DFT results

Task: estimate the r2SCAN result for GdIO<sub>4</sub>Sb<sub>2</sub> [P4/mmm, No. 123].
Answer: modulus of rigidity 42 GPa and Young's modulus E 105 GPa

Q: What does r2SCAN+U give for tetragonal LiMnO<sub>2</sub>?
A: The ΔV/V<sub>0</sub> on Li insertion (V<sub>0</sub> = volume of the Li-free host) is 12.5 %, the average open-circuit voltage (OCV) for full lithium removal is 3.33 V, the average lithium binding energy E<sub>b</sub> is 3.33 eV/atom, the ΔE vs. competing phases (all Li extracted) is 67 meV per atom and the energy above hull after full Li removal is 67 meV per atom.

Q: What does r2SCAN give for Fe<sub>3</sub>La<sub>3</sub>Mn<sub>2</sub>O<sub>12</sub> [R3, No. 146] (remark: the magnetic order is undecided)?
A: The net magnetization is 0.0 μ_B/atom.

Q: What does HSE06 give for SrCuScS3 [Cmcm]?
A: The calculated band gap E<sub>g</sub> is 1.9 eV.
In experiments on it, the band gap is 2.24 eV (powder, diffuse reflectance).

Task: estimate the r2SCAN result for SbXeF9 [P1].
Answer: volume per atom 16 Å³ per atom

Task: estimate the r2SCAN+rVV10 result for Br<sub>6</sub>LuNaRb<sub>2</sub> [I4/m, No. 87].
Answer: crystal density 4.27 g cm⁻³, energy above the convex hull of competing phases 5 meV per atom and atomisation energy per atom 3.65 eV/atom

Q: What does r2SCAN give for europium titanium niobium nitride (EuTiNb2N4) [P-3m1]?
A: The modulus of rigidity is 160 GPa and the Young's modulus E is 397 GPa.

Task: estimate the r2SCAN result for AgScSn [F-43m, No. 216].
Answer: volume per atom 24 Å³ per atom
Experiment gives AgScSn (P-62m) a volume of 20.94 Å³/atom (293 K, diffraction).